| compound | space group | case | method | result | measured |
|---|---|---|---|---|---|
| hexagonal SrSnO<sub>3</sub> | P6<sub>3</sub>/mmc | - | DFT (PBEsol) | energy of formation -2.03 eV per atom | - |
| MoW2S9 | Cmmm | at 4 GPa | MACE-MPA-0 (machine-learned potential) | volume 24.8 Å³ per atom | - |
| hP12-WB<sub>2</sub> | - | - | WC | density of states within about 0.4 eV of the Fermi level 0.280 states/eV per atom | - |
| hexagonal Cd<sub>4</sub>HgS<sub>5</sub> | P6<sub>3</sub>mc | - | PET-OMAD-S (machine-learned potential) | lowest optical phonon at the zone centre (negative if imaginary) 13.97 cm⁻¹ | - |
| trigonal Se | P3221 | - | optB88-vdW | volume 26.9 Å³ per atom | volume = 27.10 Å³/atom (diffraction) |
| monoclinic SnC<sub>3</sub>O<sub>8</sub> | C2 | - | DFT (PBEsol) | mean electron mass 0.69 electron masses | - |
| tetragonal Mg<sub>2</sub>HgSeTe<sub>2</sub> | I-4m2 | +3.6% biaxial strain in the (001) plane | HSE06@PBE | theoretical smallest direct gap 1.501 eV | - |
| orthorhombic ZrTaNbN<sub>3</sub> | Imm2 | -0.5% uniaxial strain along [100] | DFT (PBE) | longest distance from Nb to its first shell of neighbours 2.317 Å; mean transverse strain 0.150 % | - |